Sc-Zr-Ag compound Sc₄ZrAg₅ in P4/mmm; optB88-vdW; density of states within about 0.2 eV of the Fermi level: 0.973 states/eV per atom
Ba-La-Zn compound Ba₃LaZn₄ in P4/mmm; PBEsol+SOC; density of states within about 0.2 eV of the Fermi level: 0.800 states/eV per atom
barium silver arsenide (BaAg₂As₂) in I4/mmm, at a pressure of 4 GPa; HSE06; density of states within about 0.2 eV of the Fermi level: 0.244 states/eV per atom
Rh-Ga compound Rh₃Ga in Fm3̄m; LDA (VWN); density of states within about 0.2 eV of the Fermi level: 2.171 states/eV per atom; mean Fermi velocity: 1.516 10⁵ m/s; largest spin moment on one atom: 0.000 μB
Ga₄N₂AsSb in P4̄m2; LDA; density of states within about 0.2 eV of the Fermi level: 0.235 states/eV per atom
Ag-Cu-Al compound Ag₂Cu₃Al₅ in Cm; PBEsol; density of states within about 0.2 eV of the Fermi level: 0.228 states/eV per atom
LaSc2Si4 in Immm, -1.5% biaxial strain in the (001) plane; PBEsol; density of states within about 0.2 eV of the Fermi level: 0.429 states/eV per atom; energy relative to the unstrained cell: 6.485 meV/atom; mean in-plane stress, positive in tension: -3.660 GPa
Sc-Co-Cu compound Sc₅Co₄Cu in P4/mmm; SG4; density of states within about 0.2 eV of the Fermi level: 0.524 states/eV per atom
iridium indium boride (Ir₂InB) in Cmcm, +0.5% [010] uniaxial strain; r2SCAN (remark: doubtful: the average over energy may be far from the value at the Fermi level itself, and can even change the other way); density of states within about 0.2 eV of the Fermi level: 0.291 states/eV per atom
Ni-Pt-Cu-Al compound NiPtCuAl₃ in Pmm2, at a pressure of 2.5 GPa; LAK; density of states within about 0.2 eV of the Fermi level: 0.406 states/eV per atom
LaAu4Pb3 in P4/mmm; LDA (remark: doubtful); density of states within about 0.2 eV of the Fermi level: 0.384 states/eV per atom
Ta-Mn-Co compound Ta₅Mn₄Co in P4/mmm, at a pressure of 16 GPa; WC; density of states within about 0.2 eV of the Fermi level: 0.399 states/eV per atom; spin polarisation near the Fermi level: 15.34 %; largest spin moment on one atom: 1.171 μB
tetragonal RuTa; WC; density of states within about 0.2 eV of the Fermi level: 1.007 states/eV per atom; mean Fermi velocity: 4.873 10⁵ m/s
KHgH3 in Pm-3m; HSE06; density of states within about 0.2 eV of the Fermi level: 0.101 states/eV per atom
WHfSeTe₃ in Pm; EV93; density of states within about 0.2 eV of the Fermi level: 0.555 states/eV per atom
A15 Nb3Pt in Pm-3n, -2% biaxial strain in the (110) plane; HSE06; density of states within about 0.2 eV of the Fermi level: 0.926 states/eV per atom; energy relative to the unstrained cell: 15.63 meV/atom; mean in-plane stress, positive in tension: -7.469 GPa
nickel gallium phosphide (Ni₅GaP) in P4/mmm, biaxial ε_∥ = +0.8%, (100) plane; AM05; density of states within about 0.2 eV of the Fermi level: 0.186 states/eV per atom
Ce₂Se₂BrCl in P4̄m2, +2% strain along the [001] axis, no transverse cell relaxation; PBEsol (remark: doubtful: the average over energy may be far from the value at the Fermi level itself, and can even change the other way); density of states within about 0.2 eV of the Fermi level: 2.836 states/eV per atom
YCuCoGe2 in I-4m2; r2SCAN; density of states within about 0.2 eV of the Fermi level: 0.377 states/eV per atom; spin polarisation near the Fermi level: -23.05 %; largest spin moment on one atom: 1.404 μB
AlB2-type CrB2 in P6/mmm; r2SCAN; density of states within about 0.2 eV of the Fermi level: 0.392 states/eV per atom; mean Fermi velocity: 3.288 10⁵ m/s; spin polarisation near the Fermi level: 68.64 %; largest spin moment on one atom: 2.061 μB; vs experiment: ordered moment 0.5 μB (for Cr, in a cycloidal order, by neutron scattering, on a very thin sample)
Mn-Pt-In compound MnPt₆In in P4/mmm, +5.4% shear, axes [110] and [001]; SCAN; density of states within about 0.2 eV of the Fermi level: 0.686 states/eV per atom; spin polarisation near the Fermi level: 17.19 %; largest spin moment on one atom: 3.989 μB; energy relative to the unstrained cell: 11.89 meV/atom; shear stress: 4.824 GPa
Mn-Fe-Co-Ni compound Mn₂FeCoNi₂ in P3m1, +4.5% shear, axes [112̄0] and [11̄00]; PBEsol; density of states within about 0.2 eV of the Fermi level: 1.445 states/eV per atom; spin polarisation near the Fermi level: -23.21 %; largest spin moment on one atom: 3.081 μB; energy relative to the unstrained cell: 5.830 meV/atom; shear stress: 3.706 GPa
PbSi3CGe3 in P3m1; SCAN+rVV10; density of states within about 0.2 eV of the Fermi level: 0.075 states/eV per atom
FeAl in Pm-3m, +1.6% biaxial strain in the (111) plane; LDA; density of states within about 0.2 eV of the Fermi level: 1.194 states/eV per atom; mean Fermi velocity: 3.014 10⁵ m/s; spin polarisation near the Fermi level: -62.46 %; largest spin moment on one atom: 0.652 μB; vs experiment: unstrained FeAl (Pm-3m): ordered moment 0 μB (for Fe)